NaFePO4 (Pnma): theory against experiment

### Density
| source | value | notes |
|---|---|---|
| r²SCAN | 3.74 g/cm³ | calculated |
| r2SCAN+rVV10 | 3.79 g/cm³ | calculated |
| r2SCAN+U | 3.72 g/cm³ | calculated |
| experiment | 3.64 g/cm³ | marićite, calculated from X-ray cell |
| experiment | 3.66 g/cm³ | maricite, measured specific gravity, natural mineral |

### Volume
| source | value | notes |
|---|---|---|
| r2SCAN+U | 11.1 Å³/atom | calculated |
| r²SCAN | 11.03 Å³/atom | calculated |
| r2SCAN+rVV10 | 10.88 Å³/atom | calculated |
| experiment | 11.12 Å³/atom | diffraction |

### Néel temperature
| source | value | notes |
|---|---|---|
| r2SCAN+U | 24 K | calculated |
| experiment | 50 K | olivine, specific heat |